Task: estimate the r2SCAN0 result for Na₂ZrF₆ (sodium hexafluorozirconate) [P3̄1m].
Answer: volume 13.6 Å³/atom
Experimentally, Na2ZrF6 (P21/c) has a volume of 13.34 Å³/atom (diffraction).

Q: What does vdW-DF3-opt2 give for chalcopyrite silver gallium sulfide [I4̄2d]?
A: The volume is 21.6 Å³/atom.
When it is measured, the volume is 21.30 Å³/atom (diffraction).

Task: estimate the r2SCAN result for Lu₂NbO₅(OH) [P1].
Answer: volume 11.2 Å³/atom

Task: estimate the PBE result for Nb₂FeP₃ [R3̄c].
Answer: volume 15.0 Å³/atom

Task: estimate the r2SCAN result for NaPd3O4 [Pm-3n].
Answer: volume 11.4 Å³/atom

Task: estimate the r2SCAN result for NiPd [R3̄m].
Answer: volume 13.1 Å³/atom

Q: What does r2SCAN give for Li₈Sr₂Ga₉ [R3]?
A: The volume is 18.2 Å³/atom.

Q: What does r2SCAN give for RbTiF₅ [Imma]?
A: The volume is 16.4 Å³/atom.